DFT results

[SCAN+rVV10] NbLaSi3 (P63/mmc, No. 194): D(E) averaged from about 0.4 eV below to about 0.4 eV above EF = 0.402 states/eV per atom
[SOGGA] WTaSi4 (P4/mmm, No. 123): volume per atom = 14 Å3/atom
[r2SCAN+SOC] ZnAgSr2 (110) (P4/mmm, No. 123), film 10.9 angstroms in thickness: E_surf = 0.6 J m⁻²
[mBEEF] Fe2Pt3 (Fdd2): calculated electronic band gap = 0.0 eV
[WC] sulvanite NbCu3Te4: calculated largest Eg near the Fermi energy = 0.934 eV, calculated gap between the highest occupied and lowest unoccupied levels = 0.934 eV
[PET-OMat-S (machine-learned potential)] CoNiB2 (C2/m): bulk modulus B = 274 GPa
[r2SCAN-L] InZrSeS (R3m, No. 160), substitutional W impurity at the Zr site, 1-in-7 replacement (remark: doubtful: it includes the strain energy of another functional's geometry): energy of substitution = 3.4 eV
[r2SCAN] Mg15Rh3CuHg2 (C2/m): D(E) averaged from about 0.4 eV below to about 0.4 eV above EF = 0.413 states/eV per atom, highest Gamma-point phonon wavenumber of the calculated cell = 328.7 cm⁻¹, Mg5RhCu–Mg5RhHg mixing energy (P4/mmm endmembers as reference) = 2.904 meV atom⁻¹
[PBEsol] AuZr2C (100) (Cmcm, No. 63), film 8.1 angstroms in thickness: work function Φ = 3.5 eV
[GAM] Ga2ZnSe4 (Fd-3m, No. 227): G_Hill = 17.41 GPa, VRH Young's modulus = 46.57 GPa, single-crystal elastic constant C11 = 54.68 GPa, single-crystal elastic constant C12 = 44.44 GPa, single-crystal elastic constant C44 = 36.95 GPa, Poisson's ratio (Hill) = 0.338
[HISS] Pb2SeO4F2 (C2/c), (110) surface, 8.7 Å film (remark: doubtful: it includes the strain energy of another functional's geometry): E_surf = 0.2 J m⁻²
[HSE06] TiTeSe4O12 (P-1, No. 2): median optical transition energy E_med = 7.529 eV
[AM05] SnGe8C (Cm, No. 8), substitutional In impurity at the Ge site (site 4 of 8), 1-in-24 replacement: D(E) averaged from about 0.4 eV below to about 0.4 eV above EF = 0.158 states/eV per atom
[MS1] MoGeSi (P4/nmm, No. 129), neutral antisite Ge on the Si sublattice, 24-atom cell, chemical potentials of the pure elements (remark: doubtful: it includes the strain energy of another functional's geometry): formation energy E_f = 0.4 eV
[LDA] Mn2O3 (Ia-3, No. 206), neutral interstitial H atom, 40-atom cell, O-rich growth conditions: formation energy E_f = 1.5 eV
[PBEsol] WZr3C4 (R-3m, No. 166): D(E) averaged from about 0.4 eV below to about 0.4 eV above EF = 0.254 states/eV per atom
[PBEsol] wurtzite ZnTe (P63mc): calculated largest Eg near the Fermi energy = 1.271 eV, calculated gap between the highest occupied and lowest unoccupied levels = 1.271 eV; vs expt.: ZnTe (P63mc): band gap 2.3 eV (nanostructure, micro-photoluminescence of single nanowires at room temperature)
[PBEsol] Ba4GeP (Fddd), Ga substituting for Ge, 1 in 4: energy of substitution = 1.0 eV
[rMS-RPBEl] Ni6InSb (P-6m2), neutral Ni vacancy (site 1 of 2), 24-atom cell, from the pure elements (remark: doubtful: it includes the strain energy of another functional's geometry): formation energy E_f = 0.8 eV
[rMS-RPBEl] ZnSnPSb (Cc): heat of formation = -0.1 eV per atom
[N12] Ag2SiSe3 (010) (P21/c, No. 14), film 10.3 angstroms in thickness (remark: doubtful: it includes the strain energy of another functional's geometry): E_surf = 0.2 J m⁻²
[LDA] ordered CdS0.25Se0.75 (010) (C2/m, No. 12), film 5.9 angstroms in thickness: D(E) averaged from about 0.2 eV below to about 0.2 eV above EF = 0.410 states/eV per atom
[mBEEF] Ni4RhNb (F-43m, No. 216), substitutional Hf impurity at the Nb site, 1-in-4 replacement: D(E) averaged from about 0.4 eV below to about 0.4 eV above EF = 1.031 states/eV per atom
[r2SCAN+rVV10] Pd4CoFe5 (Pmmm, No. 47) (remark: doubtful: it includes the strain energy of another functional's geometry): heat of formation = -0.1 eV per atom
[r2SCAN] Ta2NbB6 (P-31m), Zr substituting for Ta, 1 in 6: energy of substitution = -1.1 eV
[r2SCAN+SOC] Al4Zn3PdCa2 (P-4m2, No. 115), neutral Ca vacancy, calculated in a cell of 30 atoms (remark: doubtful): D(E) averaged from about 0.4 eV below to about 0.4 eV above EF = 0.460 states/eV per atom
[r2SCAN+D3(BJ)-ATM+SOC] Cu9ZnGa2 (P4/mmm), neutral Zn vacancy, 48-atom cell, from the pure elements (remark: doubtful: it includes the strain energy of another functional's geometry): formation energy E_f = 1.6 eV
[PBEsol+D3(BJ)] AlInMgO4 (Cm, No. 8), substitutional Si impurity at the Al site (4-fold site), 1-in-4 replacement (remark: doubtful: it includes the strain energy of another functional's geometry): energy of substitution = 2.2 eV
[HSE06] Sc2Co3Si (P63/mmc), (10-10) surface, 4.3 Å film (remark: doubtful): work function Φ = 3.3 eV
[HSE06] Sn6AgAu2Pd3 (100) (C2/m, No. 12), film 13.2 angstroms in thickness (remark: doubtful: it includes the strain energy of another functional's geometry): E_surf = 0.9 J m⁻²
[r2SCAN+D3(BJ)] CaLaGeSn (C2): volume per atom = 28 Å3/atom
[PBEsol] Sn3Pb3SeTe5 (P2/m, No. 10), substitutional In impurity at the Pb site (next to 6 Te), 1-in-6 replacement: energy of substitution = 0.3 eV